Calculated properties

Formula & Symmetry & Case & Theory & Remark & Computed electronic band gap [eV] & experimental value \\
\hline
tetragonal CoNiAg2Cu4 & P4/mmm & superlattice, 1/1 stacking & r2SCAN & not the ground state & 0.00 & - \\
monoclinic yttrium niobate (YNbO4) & P2/c & - & PBE & - & 3.44 & YNbO4 (C2/c): band gap = 4.1 eV (powder, absorption edge and luminescence excitation) \\
rhombohedral InBNSb & R3m & - & PBE+D3(BJ) & - & 0.00 & - \\
trigonal ordered W0.5Mo0.5STe & P3m1 & - & PBE+D3(BJ) & - & 0.41 & - \\
WSTe & - & sheet, two layers, turned 180°, S over W & LDA & - & 0.18 & - \\
HgGeSe2 & - & free-standing 2D crystal, double layer, interlayer rotation 180°, Se at the Hg top site & LDA & - & 0.00 & - \\
GeScSbSe4 & - & free-standing 2D crystal & LDA & doubtful: the gap is so narrow that the bands may be crossed or inverted & 0.11 & - \\
HfSeTe & - & free-standing 2D crystal, parallel-stacked bilayer, Te on top of Se & PBE & - & 0.00 & - \\
monoclinic SnPbS2 & P21/m & superlattice, 4/4 stacking & LDA & - & 0.80 & SnPbS2 (Pnma): optical gap = 1.05 eV \\
orthorhombic ordered Mg0.25Cd0.25Zn0.5S0.75Te0.25 & Pmm2 & superlattice, 1/1 stacking & HSE06@PBE & doubtful: differences from other cells or methods may come from unequal k-meshes, smearings or other settings & 1.34 & - \\
CdF2 & - & sheet, two layers, parallel, F over F & HSE06 & - & 5.65 & - \\
zinc-blende SiGe & F-43m & 1 + 1 superlattice & HSE06 & - & 1.15 & Si0.5Ge0.5 (alloy, amorphous): optical gap = 1.45 eV (film, hydrogenated a-Si,Ge:H, about 50 at.% Ge, glow discharge, Tauc plot) \\
monoclinic ordered In0.75Al0.25As0.5P0.5 & Cm & superlattice, 2/2 stacking & PBE0@PBE & - & 1.98 & - \\
molybdenum ditelluride (MoTe2) & - & free-standing 2D crystal, bilayer, 180° twist, Te above a hollow site & rev-vdW-DF2 & - & 1.07 & - \\
bismuth telluride (Bi2Te3) & - & free-standing 2D crystal & HSE06 & - & 1.52 & - \\
orthorhombic ordered GeSe0.5S0.5 & Pmc21 & - & HSE06 & - & 1.48 & GeSe0.5S0.5 (alloy, Pnma): band gap = 1.28 eV (optical absorption) \\